TlNiCl3 (space group Pm-3m) by DFT-HSE06 => calculated band-gap energy 3.08 eV
LuIr2B (space group No. 180) by DFT-PBE => density 15.29 g/cm3, cohesive energy (E_coh) 6.94 eV atom⁻¹, N(EF) 0.61 per eV per atom
SrCa2Br6 (space group No. 162) by DFT-PBE => calculated band-gap energy 4.76 eV
LiEu4MgN2 (space group R-3m) by DFT-r2SCAN => net spin moment 3.67 μ_B/atom
RbCr3As3 (space group P21/m) by r2SCAN+rVV10 => density 4.81 g/cm3, energy above the convex hull of competing phases 135 meV/atom, cohesive energy (E_coh) 3.33 eV atom⁻¹, N(EF) 0.31 per eV per atom
Rb2PdP2 (space group No. 63) by DFT-HSE06 => calculated band-gap energy 1.80 eV
Ag2Mn3Cl8 (space group No. 166) by r2SCAN+U => net spin moment 0.00 μ_B/atom
NdOs4Sb12 (space group Im-3) by DFT-r2SCAN => G-modulus 60 GPa, E 151 GPa
Tl2TeBr6 (space group No. 128) by DFT-HSE06 => calculated band-gap energy 2.63 eV; vs experiment: optical gap = 2.06 eV (optical)
Ba3Nb4O12 (space group No. 123) by DFT-PBEsol => calculated band-gap energy 0.00 eV
RbNiI3 (space group P63/mmc) by r2SCAN+rVV10 => density 5.05 g/cm3, energy above the convex hull of competing phases 53 meV/atom, cohesive energy (E_coh) 2.85 eV atom⁻¹
Tl2PrAg3Te4 (space group No. 62) by DFT-HSE06 (remark: 4f levels left out) => calculated band-gap energy 1.46 eV